First-principles data

We ran PBEsol+SOC on CaCoGe₂Ru (I4̄m2, no. 119) and found that its calculated VBM–CBM gap is 0.0 eV. When BaCdCu₂O₄ (Cmmm, no. 65) is calculated with r²SCAN+rVV10, the D(E) averaged from about 0.4 eV below to about 0.4 eV above E_F is 0.352 states/eV per atom. We ran TASK on AuCaPSr (F4̄3m, no. 216) and found that its m_e* is 0.20 m₀. We ran r2SCAN on AlIrLiTa (F4̄3m, no. 216) and found that its calculated VBM–CBM gap is 0.7 eV. When CdPb₄S₄Se (R3m, no. 160) is calculated with PBEsol, the minimum optical phonon frequency ω_min at the Γ point (imaginary modes negative) is 34.82 cm⁻¹. When Ga₄HfSb₄ScZr₂ (Imm2, no. 44) is calculated with r2SCAN, the theoretical density is 7.445 g/cm^3, the avg. NN distance r_NN is 2.849 angstrom, the lattice parameter a is 5.616 angstrom, the lattice constant b is 5.616 angstrom, the lattice parameter c is 16.57 angstrom and the average distance d_avg from Sc to the 9 nearest atoms is 2.989 angstrom. When MgO₆SnTe (P312, no. 149) is calculated with PBEsol+D3(BJ)+U (remark: doubtful), the hole effective mass m_h* harmonically averaged over directions is 3.297 m₀. We ran PBEsol on NaAgAl2S4 (I-4) (-2% biaxial strain in the (001) plane) and found that its minimum optical phonon frequency ω_min at the Γ point (imaginary modes negative) is 54.16 cm⁻¹. When LaVO4 (I41/a) (started as C2/c) is calculated with PET-OMAD-S (machine-learned potential), the atomic volume is 14 A^3/atom. In the lab, LaVO4 (P21/c) shows a volume of 13.90 Å³/atom (293 K, diffraction). When CdMn₆V₃Zn₂ (Cmmm, no. 65) is calculated with PBEsol (remark: doubtful), the formation energy per atom is 0.0 eV atom⁻¹. When AuPSe4 (P-1) is calculated with HSE06+D3(BJ), the calculated VBM–CBM gap is 1.5 eV. When BeO (P4₂/mnm, no. 136) (-2% uniaxial strain along [110]) is calculated with HSE06+BSE, the exciton binding energy (lowest direct state) is 0.691 eV, the energy of the lowest optically active exciton is 8.571 eV and the refractive index at 589 nm including excitonic effects is 1.753. As measured, unstrained BeO (P63mc) has a refractive index of 1.724 (at 589 nm). As measured, unstrained BeO (wurtzite, P63mc) has an exciton binding energy of 175 meV. When Au₃K₃P₂ (R3̄m, no. 166) is calculated with r²SCAN+D4 (remark: doubtful), the m_e* is 0.31 m₀. We ran PET-OMAD-S (machine-learned potential) on AuCu₂Mg (I4̄m2, no. 119) and found that its minimum optical phonon frequency ω_min at the Γ point (imaginary modes negative) is 101.5 cm⁻¹. When Mg2TaN3 (C2/c) is calculated with optB86b-vdW, the hole effective mass m_h* harmonically averaged over directions is 0.604 m₀. When C₄NbTi₃ (Cmmm, no. 65) is calculated with SCAN+rVV10, the D(E) averaged from about 0.2 eV below to about 0.2 eV above E_F is 0.226 states/eV per atom. When C₃NbSiW (P3m1, no. 156) (+1.6% biaxial strain in the (10-10) plane) is calculated with LDA, the atomic volume is 12 A^3/atom. We ran r2SCAN on GaAl2N3 (Immm) and found that its lattice parameter a is 2.900 angstrom, its lattice constant b is 4.102 angstrom, its lattice parameter c is 8.705 angstrom, its theoretical density is 5.315 g/cm^3, its avg. NN distance r_NN is 2.025 angstrom and its minimum first-shell coordination distance d_min of Al is 2.012 angstrom. When Bi₂O₂Te (I4/mmm, no. 139) (+0.8% biaxial strain in the (110) plane) is calculated with r2SCAN, the strain energy per atom is 1.226 meV per atom and the mean in-plane stress (negative in compression) is 1.180 GPa. We ran r2SCAN on MoTa₆Ti₃W₂ (Immm, no. 71) and found that its D(E) averaged from about 0.4 eV below to about 0.4 eV above E_F is 1.095 states/eV per atom, its maximum zone-centre phonon frequency ω_max of the modelled cell is 240.3 cm⁻¹ and its formation energy referenced to the Immm phases of TiTa₂Mo and TiTa₂W is 0.390 meV per atom. We ran HSE12s+SOC on MgPb₂Sn₃Te₆ (C2/m, no. 12) and found that its calculated VBM–CBM gap is 0.4 eV. When Ni2CuIn (P4/mmm) is calculated with vdW-DF-cx, the calculated VBM–CBM gap is 0.0 eV. We ran rSCAN on L12 MnNi₃ (-1.6% biaxial strain in the (001) plane) and found that its calculated VBM–CBM gap is 0.0 eV. Experiment gives unstrained MnNi3 (ordered fcc, Pm-3m) a band gap of 0 eV (metallic, no gap). When Cl₆GeRbSc (P312, no. 149) is calculated with GAM, the G_Hill is 5.62 GPa, the VRH-averaged elastic modulus E is 15.16 GPa, the C11 is 32.70 GPa, the C12 is 21.96 GPa and the C13 is 11.70 GPa.